Calculated properties

r2SCAN run on beta-diniobium carbide finished: theoretical band gap = 0.00 eV [measured: NbC0.5 (alloy, orthorhombic): band gap 0 eV (a metal, no gap)]
r2SCAN run on IrIn2 (Fm-3m) finished: theoretical band gap = 0.00 eV
r²SCAN+rVV10 run on Er(OH)Se (Pnma) (remark: 4f levels left out) finished: theoretical band gap = 2.73 eV
r2SCAN run on Li4CoFeS4 (I222) finished: theoretical band gap = 0.66 eV
HSE06 run on Mn4GeSe2 (C2/m) finished: theoretical band gap = 1.54 eV
HSE06 run on NaLiLu2(NO3)8 (P1) finished: theoretical band gap = 5.19 eV
r²SCAN+rVV10 run on AlSnTaO6 (Pbcn) finished: theoretical band gap = 3.98 eV
PBE0 run on alpha-cristobalite silica finished: theoretical band gap = 8.17 eV [measured: SiO2 (amorphous): band gap 8.9 eV (approximate)]
HSE06 run on yttrium orthovanadate (Cmc21) finished: theoretical band gap = 3.33 eV [measured: YVO4 (I41/amd): optical gap 3.78 eV (at an unstated temperature, by optical absorption, on a single crystal)]
r2SCAN run on Cr4B (Cmcm) finished: theoretical band gap = 0.00 eV
HSE06 run on Pb2TcO4 (P42/mbc) finished: theoretical band gap = 1.66 eV
r²SCAN+rVV10 run on YZr4O3N3I4 (Pmm2) finished: theoretical band gap = 1.12 eV